Relaxed structures from a DFT study of Ir on Li's site in LiNbO3 (R3c)

They can include metastable forms and reference structures, such as a clean host or a free molecule. Learned potentials proposed many of the starting structures, and made any amorphous part.

A periodic cell (IrLi15Nb16O48, charge +2), relaxed in r2SCAN with forces of up to 0.10 eV/Å left:
80
Lattice="-5.1376 -8.8986 0 -10.2753 0 0 -5.1376 -2.9662 -9.2559" pbc="T T T"
Li -7.739 -7.397 -9.252
Ir -5.146 -2.964 -8.979
Nb -17.9 -10.351 -8.581
Nb -12.885 -10.336 -8.581
Nb -15.428 -6.005 -8.58
Nb -10.272 -5.929 -8.552
O -14.512 -10.56 -7.678
O -9.419 -10.507 -7.693
O -12.156 -8.862 -7.672
O -17.289 -8.842 -7.667
O -14.428 -7.294 -7.669
O -9.263 -7.282 -7.679
O -11.954 -6.14 -7.687
O -6.803 -6.103 -7.68
O -14.665 -4.384 -7.686
O -9.609 -4.38 -7.679
O -6.747 -2.913 -7.672
O -11.863 -2.835 -7.673
Li -15.405 -8.902 -6.873
Li -10.278 -8.859 -6.943
Li -12.799 -4.461 -6.947
Li -7.738 -4.483 -6.939
Nb -12.838 -7.398 -6.226
Nb -7.719 -7.415 -6.223
Nb -10.262 -2.97 -6.228
Nb -5.135 -2.967 -6.144
O -16.082 -10.323 -5.376
O -13.841 -8.766 -5.376
O -8.719 -8.778 -5.368
O -16.315 -7.598 -5.365
O -11.162 -7.598 -5.352
O -13.516 -5.856 -5.368
O -8.384 -5.859 -5.359
O -11.274 -4.33 -5.359
O -8.589 -3.159 -5.359
O -10.991 -10.336 -5.325
O -6.093 -4.352 -5.311
O -13.729 -3.104 -5.32
Li -10.27 -5.928 -4.66
Li -12.884 -10.376 -4.633
Li -17.954 -10.341 -4.636
Li -15.386 -5.97 -4.631
Nb -15.409 -8.894 -3.924
Nb -10.299 -8.877 -3.921
Nb -7.705 -4.475 -3.919
Nb -12.807 -4.432 -3.924
O -6.821 -9.092 -3.075
O -14.731 -7.345 -3.067
O -9.272 -1.362 -3.066
O -11.956 -9.06 -3.019
O -9.594 -7.351 -3.033
O -11.846 -5.809 -3.033
O -6.734 -5.822 -3.008
O -9.385 -4.639 -3.034
O -4.233 -4.628 -3.049
O -12.138 -2.916 -3.015
O -7.025 -2.915 -3.041
O -4.156 -1.355 -3.044
Li -10.252 -2.945 -2.354
Li -12.871 -7.406 -2.347
Li -7.689 -7.448 -2.348
Li -5.138 -2.963 -2.315
Nb -5.092 -5.877 -1.653
Nb -2.63 -1.468 -1.65
Nb -10.27 -5.928 -1.645
Nb -7.692 -1.534 -1.646
O -8.388 -8.819 -0.762
O -8.721 -2.851 -0.758
O -13.613 -8.872 -0.725
O -11.279 -7.301 -0.736
O -6.065 -7.344 -0.741
O -13.725 -6.12 -0.748
O -8.598 -6.11 -0.72
O -10.962 -4.382 -0.731
O -5.82 -4.391 -0.738
O -3.567 -2.842 -0.742
O -6.042 -1.659 -0.728
O -11.167 -1.576 -0.728
Li -7.679 -4.425 -0.001
Li -5.127 -0.028 0.001

A periodic cell (IrLi15Nb16O48, charge +4, atomic moments summing to 1.9 μB), relaxed in r2SCAN with forces of up to 0.23 eV/Å left:
80
Lattice="-5.1376 -8.8986 0 -10.2753 0 0 -5.1376 -2.9662 -9.2559" pbc="T T T"
Li -7.787 -7.39 -9.254
Li -12.786 -7.354 -9.245
Li -10.266 -3.037 -9.249
Ir -5.117 -2.986 -9.05
Nb -17.813 -10.302 -8.566
Nb -12.956 -10.242 -8.609
Nb -15.465 -6.109 -8.587
Nb -10.271 -5.93 -8.525
O -6.622 -2.851 -7.797
O -9.399 -10.589 -7.748
O -14.514 -10.547 -7.652
O -12.156 -8.846 -7.656
O -9.253 -7.286 -7.671
O -11.959 -6.139 -7.676
O -6.821 -6.092 -7.666
O -14.748 -4.362 -7.747
O -9.61 -4.371 -7.673
O -11.863 -2.838 -7.667
O -17.256 -8.818 -7.637
O -14.432 -7.314 -7.641
Li -10.27 -8.868 -6.988
Li -12.813 -4.464 -6.983
Li -7.73 -4.449 -6.994
Li -15.397 -8.901 -6.793
Nb -12.836 -7.388 -6.203
Nb -7.726 -7.415 -6.201
Nb -10.262 -2.979 -6.21
Nb -5.116 -2.96 -6.098
O -16.073 -10.329 -5.361
O -13.84 -8.752 -5.356
O -8.727 -8.783 -5.366
O -16.322 -7.604 -5.351
O -13.521 -5.842 -5.36
O -8.575 -3.161 -5.367
O -10.995 -10.328 -5.33
O -11.159 -7.592 -5.323
O -8.398 -5.856 -5.337
O -6.088 -4.354 -5.323
O -11.271 -4.337 -5.328
O -13.71 -3.096 -5.309
Li -12.907 -10.375 -4.671
Li -17.938 -10.317 -4.657
Li -15.375 -5.987 -4.655
Li -10.277 -5.932 -4.703
Nb -15.409 -8.894 -3.913
Nb -10.324 -8.863 -3.927
Nb -7.719 -4.516 -3.946
Nb -12.791 -4.426 -3.919
O -6.823 -9.1 -3.068
O -14.743 -7.344 -3.051
O -9.26 -1.365 -3.057
O -11.955 -9.052 -2.986
O -9.582 -7.351 -3.021
O -11.848 -5.824 -3.018
O -6.742 -5.813 -2.994
O -9.386 -4.629 -3.018
O -4.225 -4.632 -3.022
O -12.14 -2.922 -2.989
O -7.001 -2.928 -3.048
O -4.164 -1.351 -3.035
Li -7.677 -7.456 -2.375
Li -12.888 -7.413 -2.377
Li -10.256 -2.93 -2.378
Li -5.121 -2.971 -2.301
Nb -10.284 -5.937 -1.701
Nb -5.075 -5.857 -1.66
Nb -7.655 -1.638 -1.716
Nb -2.686 -1.45 -1.676
O -13.728 -8.893 -0.706
O -8.38 -8.821 -0.728
O -6.053 -7.382 -0.724
O -11.275 -7.316 -0.733
O -13.728 -6.149 -0.721
O -8.59 -6.081 -0.733
O -10.982 -4.389 -0.738
O -5.809 -4.399 -0.72
O -8.728 -2.829 -0.727
O -3.57 -2.822 -0.727
O -6.06 -1.667 -0.719
O -11.136 -1.527 -0.723

A periodic cell (IrLi15Nb16O48), relaxed in r2SCAN with forces of up to 0.56 eV/Å left:
80
Lattice="-5.1376 -8.8986 0 -10.2753 0 0 -5.1376 -2.9662 -9.2559" pbc="T T T"
Li -15.381 -11.844 -9.246
Li -12.894 -7.409 -9.234
Li -7.669 -7.352 -9.231
Ir -5.245 -3.034 -8.949
Nb -12.747 -10.409 -8.646
Nb -17.9 -10.333 -8.607
Nb -10.263 -5.956 -8.556
Nb -15.368 -5.771 -8.475
O -14.493 -10.617 -7.711
O -9.445 -10.536 -7.739
O -17.29 -8.85 -7.659
O -12.105 -8.944 -7.673
O -14.348 -7.337 -7.694
O -9.25 -7.3 -7.681
O -11.916 -6.166 -7.661
O -6.797 -6.105 -7.667
O -9.614 -4.41 -7.67
O -11.887 -2.836 -7.676
O -6.837 -3.014 -7.612
Li -15.354 -8.903 -7.002
O -14.548 -4.841 -7.033
Li -10.27 -8.902 -6.901
Li -12.664 -4.5 -6.874
Li -7.783 -4.524 -6.887
Nb -12.904 -7.456 -6.278
Nb -10.24 -2.902 -6.284
Nb -7.69 -7.397 -6.222
Nb -5.069 -3.061 -6.241
O -16.102 -10.304 -5.381
O -13.838 -8.846 -5.372
O -8.666 -8.771 -5.358
O -11.134 -7.666 -5.4
O -16.288 -7.571 -5.363
O -8.413 -5.864 -5.359
O -11.26 -4.311 -5.378
O -10.913 -10.382 -5.334
O -6.168 -4.3 -5.278
O -13.677 -3.093 -5.304
O -8.616 -3.138 -5.336
O -13.394 -6.01 -5.204
Li -7.695 -10.33 -4.661
Li -10.307 -5.962 -4.662
Li -15.368 -5.902 -4.725
Li -7.672 -1.508 -4.67
Nb -10.326 -8.865 -3.984
Nb -15.392 -8.898 -3.924
Nb -12.764 -4.4 -3.946
Nb -7.72 -4.439 -3.929
O -6.81 -9.08 -3.068
O -14.713 -7.356 -3.054
O -6.721 -5.794 -3.101
O -4.227 -4.593 -3.101
O -4.148 -1.362 -3.059
O -11.978 -9.069 -3.018
O -9.616 -7.375 -3.05
O -11.837 -5.783 -3.021
O -9.398 -4.636 -3.002
O -12.095 -2.907 -2.987
O -7.064 -2.902 -2.994
O -9.305 -1.366 -3.021
Li -7.705 -7.399 -2.382
Li -12.834 -7.344 -2.4
Li -5.153 -2.955 -2.364
Li -10.258 -2.95 -2.239
Nb -5.102 -5.833 -1.705
Nb -2.673 -1.471 -1.697
Nb -10.281 -5.868 -1.604
Nb -7.69 -1.488 -1.622
O -6.264 -7.112 -0.916
O -8.419 -8.835 -0.783
O -11.34 -7.324 -0.763
O -5.819 -4.329 -0.776
O -13.757 -6.117 -0.735
O -8.667 -6.119 -0.668
O -10.947 -4.389 -0.68
O -3.559 -2.852 -0.75
O -8.719 -2.812 -0.692
O -11.207 -1.627 -0.701
O -6.049 -1.616 -0.704
O -13.694 -8.92 -0.648

A periodic cell (IrLi15Nb16O48, charge -2), relaxed in r2SCAN with forces of up to 0.23 eV/Å left:
80
Lattice="-5.1376 -8.8986 0 -10.2753 0 0 -5.1376 -2.9662 -9.2559" pbc="T T T"
Li -15.511 -11.825 -9.184
Li -12.799 -7.472 -9.207
Li -17.899 -7.355 -9.208
Nb -18.23 -10.373 -8.721
Nb -12.817 -10.432 -8.524
Nb -10.261 -5.984 -8.527
Nb -15.388 -5.874 -8.53
O -14.539 -10.556 -7.657
O -17.33 -8.826 -7.657
O -11.96 -6.141 -7.686
O -9.633 -4.418 -7.66
O -11.887 -2.743 -7.668
O -12.155 -8.88 -7.636
O -14.44 -7.275 -7.631
O -9.294 -7.303 -7.597
O -6.788 -6.092 -7.648
O -14.684 -4.386 -7.612
O -6.787 -2.861 -7.492
O -9.366 -10.432 -7.439
Li -12.796 -4.406 -6.952
Li -15.415 -8.914 -6.934
Li -7.773 -4.477 -6.913
Li -10.308 -8.844 -6.823
Nb -7.622 -7.54 -6.272
Nb -10.355 -2.882 -6.278
Nb -12.871 -7.419 -6.219
Nb -5.144 -2.943 -6.217
O -8.369 -5.904 -5.363
O -13.498 -5.846 -5.391
O -11.284 -4.315 -5.392
O -8.641 -3.183 -5.357
O -16.05 -10.299 -5.263
O -10.977 -10.333 -5.269
O -13.828 -8.77 -5.312
O -8.691 -8.765 -5.286
O -16.298 -7.625 -5.278
O -11.173 -7.609 -5.33
O -6.086 -4.345 -5.344
O -13.732 -3.118 -5.304
Li -7.767 -1.526 -4.691
Li -17.941 -10.35 -4.592
Li -15.378 -5.917 -4.626
Li -10.301 -5.926 -4.639
Nb -7.748 -4.542 -4.029
Nb -10.274 -8.896 -3.886
Nb -12.813 -4.407 -3.937
Nb -15.352 -8.834 -3.707
O -14.512 -7.167 -3.282
O -11.802 -5.789 -3.103
O -6.633 -5.795 -3.115
O -6.963 -2.966 -3.075
O -9.225 -1.428 -3.067
O -11.945 -9.079 -3.004
O -6.871 -9.069 -3.046
O -9.586 -7.362 -2.993
O -9.345 -4.653 -3.011
O -4.189 -4.598 -3.025
O -12.129 -2.893 -3.02
O -4.154 -1.376 -2.995
Li -7.716 -7.368 -2.509
Li -12.719 -7.363 -2.429
Li -10.269 -3.001 -2.296
Li -5.08 -3.048 -2.293
Nb -5.05 -5.997 -1.662
Nb -7.595 -1.69 -1.704
Nb -2.595 -1.477 -1.58
Nb -10.318 -5.91 -1.548
O -6.63 -7.133 -0.942
Ir -15.304 -8.329 -0.757
O -11.317 -7.307 -0.767
O -13.539 -5.902 -0.764
O -13.412 -9.018 -0.694
O -5.758 -4.463 -0.681
O -10.975 -4.317 -0.733
O -8.683 -2.899 -0.721
O -3.526 -2.867 -0.696
O -5.983 -1.712 -0.741
O -11.158 -1.633 -0.719
O -8.467 -8.923 -0.627
O -8.77 -6.036 -0.542

A periodic cell (IrLi15Nb16O48, charge -1, atomic moments summing to 0.9 μB), relaxed in r2SCAN with forces of up to 0.56 eV/Å left:
80
Lattice="-5.1376 -8.8986 0 -10.2753 0 0 -5.1376 -2.9662 -9.2559" pbc="T T T"
Li -15.386 -11.833 -9.247
Li -17.936 -7.368 -9.224
Li -12.905 -7.377 -9.239
Ir -5.252 -3.026 -8.936
Nb -12.733 -10.406 -8.65
Nb -17.917 -10.372 -8.636
Nb -10.271 -5.953 -8.556
Nb -15.35 -5.791 -8.493
O -14.498 -10.624 -7.705
O -9.46 -10.525 -7.716
O -12.101 -8.954 -7.655
O -14.351 -7.356 -7.675
O -9.266 -7.305 -7.686
O -11.924 -6.173 -7.66
O -6.821 -6.092 -7.653
O -9.614 -4.42 -7.658
O -11.888 -2.856 -7.676
O -17.328 -8.877 -7.641
O -6.842 -3.015 -7.603
Li -15.373 -8.915 -7.018
O -14.549 -4.849 -7.017
Li -10.26 -8.897 -6.889
Li -12.671 -4.508 -6.884
Li -7.783 -4.528 -6.883
Nb -12.911 -7.463 -6.266
Nb -7.659 -7.383 -6.267
Nb -5.055 -3.073 -6.258
Nb -10.243 -2.896 -6.289
O -16.114 -10.308 -5.378
O -13.836 -8.862 -5.362
O -11.141 -7.656 -5.401
O -16.278 -7.577 -5.361
O -11.265 -4.32 -5.377
O -10.905 -10.385 -5.32
O -8.684 -8.734 -5.331
O -8.428 -5.867 -5.341
O -6.165 -4.277 -5.263
O -13.667 -3.089 -5.292
O -8.627 -3.138 -5.338
O -13.4 -6.023 -5.186
Li -7.703 -10.309 -4.667
Li -10.308 -5.966 -4.658
Li -15.37 -5.89 -4.727
Li -7.66 -1.521 -4.663
Nb -10.299 -8.875 -4.012
Nb -7.727 -4.478 -3.963
Nb -15.393 -8.898 -3.918
Nb -12.757 -4.393 -3.946
O -6.812 -9.084 -3.063
O -6.705 -5.811 -3.111
O -4.226 -4.591 -3.099
O -11.975 -9.052 -3.028
O -14.708 -7.363 -3.047
O -9.628 -7.372 -3.014
O -11.845 -5.779 -3.008
O -9.411 -4.612 -2.973
O -12.086 -2.914 -2.972
O -7.096 -2.928 -2.958
O -9.315 -1.369 -3.022
O -4.145 -1.37 -3.049
Li -12.824 -7.353 -2.396
Li -7.705 -7.402 -2.398
Li -5.165 -2.958 -2.372
Li -10.242 -2.946 -2.206
Nb -5.106 -5.828 -1.711
Nb -7.646 -1.479 -1.672
Nb -2.675 -1.478 -1.685
Nb -10.258 -5.861 -1.621
O -6.263 -7.115 -0.922
O -8.421 -8.843 -0.772
O -5.832 -4.334 -0.771
O -11.337 -7.304 -0.736
O -13.767 -6.109 -0.733
O -8.655 -6.115 -0.657
O -10.94 -4.388 -0.65
O -3.557 -2.865 -0.744
O -11.221 -1.619 -0.69
O -6.022 -1.62 -0.703
O -13.705 -8.899 -0.646
O -8.739 -2.736 -0.632

A periodic cell (IrLi15Nb16O48, charge +1, atomic moments summing to 0.9 μB), relaxed in r2SCAN with forces of up to 0.12 eV/Å left:
80
Lattice="-5.1376 -8.8986 0 -10.2753 0 0 -5.1376 -2.9662 -9.2559" pbc="T T T"
Li -7.738 -7.416 -9.244
Li -10.254 -2.975 -9.25
Ir -5.171 -2.964 -8.95
Nb -17.871 -10.378 -8.605
Nb -12.851 -10.359 -8.572
Nb -15.418 -6.053 -8.627
Nb -10.271 -5.929 -8.55
O -14.504 -10.574 -7.681
O -9.42 -10.513 -7.684
O -12.136 -8.884 -7.656
O -14.404 -7.317 -7.67
O -9.271 -7.29 -7.681
O -11.952 -6.145 -7.682
O -14.705 -4.379 -7.652
O -9.596 -4.395 -7.666
O -11.847 -2.862 -7.663
O -17.311 -8.869 -7.632
O -6.811 -6.103 -7.646
O -6.779 -2.937 -7.627
Li -12.807 -4.471 -6.968
Li -15.393 -8.915 -6.891
Li -10.253 -8.864 -6.943
Li -7.741 -4.504 -6.923
Nb -7.683 -7.393 -6.259
Nb -12.846 -7.404 -6.227
Nb -10.26 -2.969 -6.232
Nb -5.11 -2.984 -6.153
O -16.081 -10.329 -5.37
O -13.838 -8.779 -5.372
O -16.301 -7.604 -5.356
O -13.516 -5.861 -5.363
O -11.264 -4.337 -5.351
O -8.587 -3.162 -5.354
O -10.994 -10.351 -5.315
O -8.727 -8.742 -5.341
O -11.171 -7.595 -5.346
O -8.397 -5.863 -5.343
O -6.076 -4.344 -5.269
O -13.711 -3.099 -5.303
Li -7.68 -10.314 -4.658
Li -10.27 -5.936 -4.662
Li -15.376 -5.973 -4.626
Li -7.746 -1.491 -4.637
Nb -10.278 -8.901 -3.957
Nb -15.407 -8.891 -3.92
Nb -7.693 -4.498 -3.941
Nb -12.793 -4.431 -3.92
O -6.819 -9.101 -3.071
O -14.718 -7.347 -3.065
O -9.274 -1.36 -3.064
O -11.956 -9.05 -3.007
O -9.604 -7.384 -2.994
O -11.846 -5.818 -3.04
O -6.726 -5.839 -3.005
O -9.389 -4.634 -3.013
O -4.221 -4.63 -3.039
O -12.116 -2.927 -2.995
O -7.059 -2.938 -2.99
O -4.151 -1.377 -3.042
Li -12.848 -7.388 -2.356
Li -7.696 -7.461 -2.343
Li -5.149 -2.975 -2.317
Li -10.224 -2.936 -2.337
Nb -10.219 -5.925 -1.681
Nb -5.095 -5.877 -1.652
Nb -7.656 -1.505 -1.672
Nb -2.632 -1.484 -1.647
O -8.385 -8.831 -0.756
O -6.07 -7.35 -0.752
O -13.645 -8.879 -0.688
O -11.298 -7.291 -0.71
O -13.737 -6.123 -0.735
O -8.586 -6.115 -0.704
O -10.988 -4.405 -0.697
O -5.826 -4.396 -0.733
O -3.567 -2.861 -0.738
O -8.744 -2.796 -0.717
O -6.024 -1.66 -0.715
O -11.188 -1.574 -0.708
Li -7.691 -4.408 -0.007

A periodic cell (IrLi15Nb16O48, charge +3, atomic moments summing to 0.9 μB), relaxed in r2SCAN with forces of up to 0.14 eV/Å left:
80
Lattice="-5.1376 -8.8986 0 -10.2753 0 0 -5.1376 -2.9662 -9.2559" pbc="T T T"
Li -12.796 -7.371 -9.253
Li -7.765 -7.391 -9.235
Ir -5.163 -2.937 -9.03
Nb -17.814 -10.344 -8.603
Nb -12.94 -10.297 -8.565
Nb -15.445 -6.072 -8.579
Nb -10.276 -5.928 -8.532
O -9.411 -10.593 -7.755
O -14.731 -4.347 -7.758
O -14.537 -10.539 -7.655
O -12.152 -8.852 -7.662
O -9.265 -7.287 -7.669
O -11.961 -6.138 -7.676
O -6.812 -6.113 -7.664
O -9.608 -4.372 -7.673
O -6.723 -2.864 -7.693
O -11.855 -2.845 -7.66
O -17.286 -8.845 -7.648
O -14.433 -7.307 -7.643
Li -10.266 -8.878 -6.963
Li -12.825 -4.465 -6.982
Li -7.738 -4.474 -6.966
Li -15.416 -8.898 -6.813
Nb -12.83 -7.399 -6.206
Nb -7.728 -7.413 -6.205
Nb -10.263 -2.978 -6.208
Nb -5.153 -2.974 -6.115
O -16.079 -10.332 -5.356
O -13.84 -8.763 -5.359
O -8.728 -8.791 -5.369
O -16.322 -7.609 -5.352
O -13.522 -5.852 -5.363
O -8.583 -3.161 -5.356
O -10.992 -10.334 -5.322
O -11.158 -7.591 -5.329
O -8.391 -5.865 -5.336
O -6.099 -4.37 -5.306
O -11.27 -4.341 -5.335
O -13.731 -3.111 -5.335
Li -10.267 -5.933 -4.677
Li -12.895 -10.378 -4.626
Li -17.953 -10.333 -4.649
Li -15.381 -5.989 -4.644
Nb -15.409 -8.893 -3.912
Nb -10.3 -8.874 -3.917
Nb -7.698 -4.478 -3.912
Nb -12.792 -4.43 -3.929
O -6.819 -9.095 -3.057
O -14.734 -7.338 -3.058
O -9.269 -1.36 -3.051
O -11.945 -9.07 -3.012
O -9.586 -7.347 -3.02
O -11.855 -5.813 -3.018
O -6.74 -5.82 -2.983
O -9.394 -4.631 -3.024
O -4.234 -4.616 -3.045
O -12.143 -2.918 -3.002
O -7.027 -2.919 -3.033
O -4.153 -1.352 -3.025
Li -7.691 -7.453 -2.365
Li -12.875 -7.42 -2.365
Li -10.248 -2.929 -2.358
Li -5.146 -2.948 -2.299
Nb -10.255 -5.914 -1.679
Nb -5.057 -5.838 -1.675
Nb -2.644 -1.463 -1.651
Nb -7.698 -1.542 -1.636
O -13.605 -8.854 -0.734
O -8.37 -8.809 -0.743
O -6.03 -7.366 -0.723
O -11.254 -7.31 -0.74
O -13.728 -6.117 -0.721
O -8.593 -6.096 -0.719
O -10.978 -4.377 -0.731
O -5.81 -4.395 -0.723
O -8.726 -2.852 -0.74
O -3.562 -2.83 -0.725
O -6.047 -1.67 -0.718
O -11.15 -1.54 -0.7
Li -5.112 -0.063 -0.001

A periodic cell (IrLi15Nb16O48, charge +6, atomic moments summing to 1.8 μB), relaxed in r2SCAN with forces of up to 0.16 eV/Å left:
80
Lattice="-5.1376 -8.8986 0 -10.2753 0 0 -5.1376 -2.9662 -9.2559" pbc="T T T"
Li -12.767 -7.365 -9.242
Ir -5.118 -2.966 -9.051
Nb -17.776 -10.279 -8.579
Nb -13.021 -10.259 -8.568
Nb -15.463 -6.162 -8.601
Nb -10.274 -5.926 -8.513
O -9.402 -10.626 -7.762
O -14.791 -4.309 -7.794
O -6.622 -2.844 -7.77
O -12.149 -8.88 -7.655
O -9.242 -7.28 -7.668
O -11.965 -6.155 -7.673
O -6.799 -6.067 -7.66
O -9.625 -4.358 -7.668
O -11.891 -2.839 -7.665
O -14.575 -10.52 -7.636
O -17.238 -8.801 -7.637
O -14.433 -7.339 -7.634
Li -10.281 -8.848 -6.998
Li -12.8 -4.472 -6.996
Li -7.75 -4.471 -7.003
Li -15.408 -8.891 -6.762
Nb -12.85 -7.385 -6.205
Nb -7.724 -7.43 -6.205
Nb -10.259 -2.975 -6.207
Nb -5.134 -2.941 -6.054
O -8.732 -8.778 -5.356
O -13.518 -5.84 -5.35
O -8.581 -3.167 -5.36
O -16.072 -10.331 -5.345
O -11.016 -10.314 -5.302
O -13.846 -8.746 -5.343
O -16.33 -7.612 -5.333
O -11.16 -7.591 -5.322
O -8.394 -5.855 -5.335
O -6.081 -4.358 -5.306
O -11.27 -4.345 -5.331
O -13.714 -3.085 -5.305
Li -12.934 -10.377 -4.712
Li -17.938 -10.303 -4.696
Li -15.371 -6.001 -4.706
Li -10.274 -5.936 -4.739
Nb -7.724 -4.56 -3.959
Nb -15.414 -8.905 -3.909
Nb -10.357 -8.829 -3.94
Nb -12.732 -4.409 -3.948
O -6.822 -9.104 -3.051
O -11.961 -9.04 -2.956
O -14.744 -7.343 -3.027
O -9.58 -7.346 -3.019
O -11.843 -5.812 -3.011
O -6.734 -5.829 -2.962
O -9.376 -4.627 -3.007
O -4.212 -4.584 -3.027
O -6.986 -2.952 -3.045
O -12.129 -2.916 -2.969
O -9.257 -1.367 -3.045
O -4.189 -1.347 -3.023
Li -7.693 -7.461 -2.41
Li -12.876 -7.39 -2.409
Li -10.245 -2.941 -2.406
Li -5.125 -2.959 -2.291
Nb -5.017 -5.765 -1.75
Nb -7.625 -1.675 -1.761
Nb -10.262 -5.944 -1.71
Nb -2.745 -1.452 -1.726
O -13.764 -8.905 -0.683
O -8.336 -8.82 -0.702
O -5.957 -7.524 -0.715
O -11.268 -7.317 -0.737
O -13.751 -6.177 -0.705
O -8.573 -6.106 -0.726
O -10.984 -4.388 -0.743
O -5.803 -4.418 -0.711
O -8.738 -2.79 -0.689
O -3.57 -2.817 -0.722
O -6.062 -1.679 -0.715
O -11.099 -1.452 -0.709
Li -2.663 -4.408 0
Li -5.138 -0.092 -0.002

A periodic cell (IrLi15Nb16O48, charge +5, atomic moments summing to 2.8 μB), relaxed in r2SCAN with forces of up to 0.11 eV/Å left:
80
Lattice="-5.1376 -8.8986 0 -10.2753 0 0 -5.1376 -2.9662 -9.2559" pbc="T T T"
Li -12.778 -7.359 -9.25
Li -7.788 -7.383 -9.252
Li -10.261 -3.049 -9.252
Ir -5.134 -2.965 -9.059
Nb -17.786 -10.309 -8.589
Nb -12.992 -10.248 -8.583
Nb -15.453 -6.131 -8.582
Nb -10.273 -5.93 -8.518
O -9.412 -10.629 -7.774
O -14.766 -4.327 -7.771
O -6.638 -2.841 -7.767
O -12.15 -8.861 -7.655
O -9.251 -7.287 -7.67
O -11.964 -6.148 -7.676
O -6.807 -6.081 -7.663
O -9.615 -4.369 -7.668
O -11.87 -2.842 -7.663
O -14.547 -10.538 -7.643
O -17.26 -8.823 -7.641
O -14.432 -7.333 -7.636
Li -10.27 -8.868 -6.991
Li -12.814 -4.469 -6.998
Li -7.739 -4.459 -6.994
Li -15.41 -8.901 -6.78
Nb -12.843 -7.387 -6.204
Nb -7.726 -7.425 -6.207
Nb -10.258 -2.977 -6.206
Nb -5.135 -2.963 -6.071
O -16.071 -10.333 -5.352
O -13.843 -8.752 -5.352
O -8.732 -8.783 -5.363
O -13.519 -5.841 -5.358
O -8.577 -3.168 -5.36
O -11.006 -10.324 -5.319
O -16.328 -7.611 -5.346
O -11.159 -7.587 -5.322
O -8.393 -5.861 -5.329
O -6.088 -4.366 -5.304
O -11.27 -4.344 -5.33
O -13.714 -3.092 -5.313
Li -12.92 -10.379 -4.681
Li -17.939 -10.31 -4.676
Li -15.372 -5.999 -4.674
Li -10.273 -5.932 -4.716
Nb -15.408 -8.897 -3.911
Nb -10.346 -8.838 -3.94
Nb -7.721 -4.537 -3.945
Nb -12.754 -4.413 -3.942
O -6.823 -9.102 -3.056
O -9.26 -1.363 -3.052
O -11.956 -9.047 -2.976
O -14.743 -7.339 -3.05
O -9.586 -7.349 -3.018
O -11.847 -5.813 -3.014
O -6.738 -5.823 -2.971
O -9.387 -4.629 -3.014
O -4.218 -4.602 -3.032
O -12.133 -2.917 -2.977
O -7.006 -2.937 -3.039
O -4.181 -1.353 -3.03
Li -7.689 -7.458 -2.394
Li -12.882 -7.403 -2.394
Li -10.247 -2.933 -2.389
Li -5.133 -2.966 -2.296
Nb -10.271 -5.929 -1.702
Nb -5.027 -5.801 -1.721
Nb -7.65 -1.645 -1.722
Nb -2.735 -1.448 -1.719
O -13.73 -8.882 -0.707
O -8.352 -8.817 -0.719
O -5.99 -7.448 -0.703
O -11.263 -7.319 -0.739
O -13.738 -6.155 -0.712
O -8.58 -6.094 -0.731
O -10.98 -4.38 -0.735
O -5.801 -4.412 -0.717
O -8.738 -2.817 -0.713
O -3.564 -2.817 -0.724
O -6.059 -1.676 -0.715
O -11.104 -1.46 -0.704

A periodic cell (IrLi15Nb16O48, charge -4), relaxed in r2SCAN with forces of up to 0.30 eV/Å left:
80
Lattice="-5.1376 -8.8986 0 -10.2753 0 0 -5.1376 -2.9662 -9.2559" pbc="T T T"
Li -10.397 -2.942 -9.159
Nb -12.822 -10.504 -8.697
Nb -17.971 -10.433 -8.618
Nb -15.346 -6.006 -8.606
Nb -10.239 -5.952 -8.598
O -9.277 -7.332 -7.705
O -11.921 -6.178 -7.707
O -6.819 -6.112 -7.672
O -11.859 -2.88 -7.666
O -14.536 -10.609 -7.646
O -9.324 -10.534 -7.562
O -17.303 -8.894 -7.591
O -12.328 -8.886 -7.568
O -14.473 -7.353 -7.612
O -9.593 -4.438 -7.614
O -14.766 -4.481 -7.549
O -6.805 -2.878 -7.544
Li -10.325 -8.913 -7.014
Li -12.809 -4.544 -6.928
Li -7.73 -4.517 -6.908
Li -15.396 -8.964 -6.836
Nb -7.633 -7.434 -6.326
Nb -5.09 -2.981 -6.348
Nb -12.87 -7.504 -6.228
Nb -10.233 -2.916 -6.245
O -8.76 -8.717 -5.363
O -11.187 -7.579 -5.353
O -13.486 -5.846 -5.416
O -11.245 -4.325 -5.353
O -16.057 -10.321 -5.305
O -11.011 -10.338 -5.339
O -16.311 -7.594 -5.294
O -8.38 -5.88 -5.341
O -8.597 -3.155 -5.309
O -13.717 -3.128 -5.346
O -13.885 -8.759 -5.234
O -6.092 -4.291 -5.237
Li -17.964 -10.341 -4.726
Li -15.302 -5.937 -4.72
Li -10.249 -5.963 -4.644
Li -7.738 -1.489 -4.617
Nb -10.276 -8.991 -4.032
Nb -7.644 -4.531 -3.989
Nb -12.802 -4.407 -3.964
Nb -15.476 -8.83 -3.718
O -7.09 -9.099 -3.325
O -14.566 -7.209 -3.202
O -4.21 -4.595 -3.055
O -11.976 -9.073 -3.042
O -9.67 -7.381 -3.039
O -6.701 -5.886 -2.97
O -11.844 -5.787 -3.037
O -9.36 -4.632 -3.011
O -12.165 -2.895 -3.036
O -7.072 -2.947 -2.963
O -9.325 -1.39 -3.04
O -4.197 -1.399 -3.013
Li -7.823 -7.405 -2.527
Li -12.752 -7.415 -2.342
Li -10.286 -3.018 -2.319
Li -5.116 -3.012 -2.298
Nb -5.038 -5.965 -1.69
Nb -10.219 -5.948 -1.689
Nb -7.635 -1.5 -1.679
Nb -2.575 -1.301 -1.65
O -11.069 -1.776 -0.86
O -13.555 -8.812 -0.757
Ir -5.651 -8.675 -0.833
O -8.516 -6.161 -0.785
O -13.644 -6.081 -0.77
O -5.721 -4.295 -0.823
O -8.72 -8.852 -0.704
O -11.25 -7.251 -0.669
O -10.942 -4.412 -0.717
O -3.466 -2.741 -0.673
O -6.028 -1.622 -0.691
O -8.64 -2.807 -0.62
O -5.891 -6.82 -0.167
Li -7.576 -4.491 -0.004
Li -12.799 -4.387 -0.039
